First-principles data

crystal	symmetry	case	measured	functional	remark	result
tetragonal stannic oxide	I4/m, No. 87	-	SnO2 (P42/mnm): volume 11.92 Å³/atom (diffraction)	PET-MAD-S 1.6 (machine-learned potential)	-	V/N 15.2 Å3/atom
orthorhombic TaSe<sub>5</sub> (tantalum selenide)	Cmcm, No. 63	-	-	DFT (r2SCAN)	doubtful: it includes the strain energy of another functional's geometry	formation energy per atom -0.43 eV/atom
orthorhombic yttrium monoaluminate	Pnma, No. 62	under biaxial strain of +3% in the (100) plane	unstrained YAlO3 (P63/mmc): volume 12.34 Å³/atom (diffraction)	DFT (r2SCAN)	-	V/N 10.5 Å3/atom
orthorhombic Ti-Ru-Al compound TiRu<sub>6</sub>Al	Pmm2, No. 25	-	-	DFT (r2SCAN)	-	optical reflectance for 589 nm light 66.49 %; real refractive index (589 nm) 4.209; optical constant k at λ = 589 nm 4.808; real refractive index (193 nm) 0.909; optical constant k at λ = 193 nm 2.619
tetragonal Sr<sub>2</sub>TaNbN<sub>2</sub>O<sub>4</sub>	P4cc, No. 103	P = 2.5 GPa	-	r2SCAN+rVV10	doubtful	hole effective mass m<sub>h</sub>* harmonically averaged over directions 0.515 m0
monoclinic gallium orthoniobate	C2/m, No. 12	biaxially strained by +4.5% in the (001) plane, cell otherwise fixed	-	hybrid DFT (HSE06)	-	calculated E<sub>g</sub> 4.93 eV
fcc argon	-	-	electron mass 0.5 m_e (solid, from Wannier series of Xe impurity, impurity exciton spectra)	TASK	-	conduction-band effective mass 0.61 m0
orthorhombic CsNpAgS<sub>3</sub> (cesium neptunium silver sulfide)	Cmcm, No. 63	biaxially strained by +3.6% in the (001) plane, cell otherwise fixed	-	PET-OMat-S (machine-learned potential)	-	E(ε) − E(0) 14.13 meV per atom; avg. in-plane stress (+ = tension) 2.069 GPa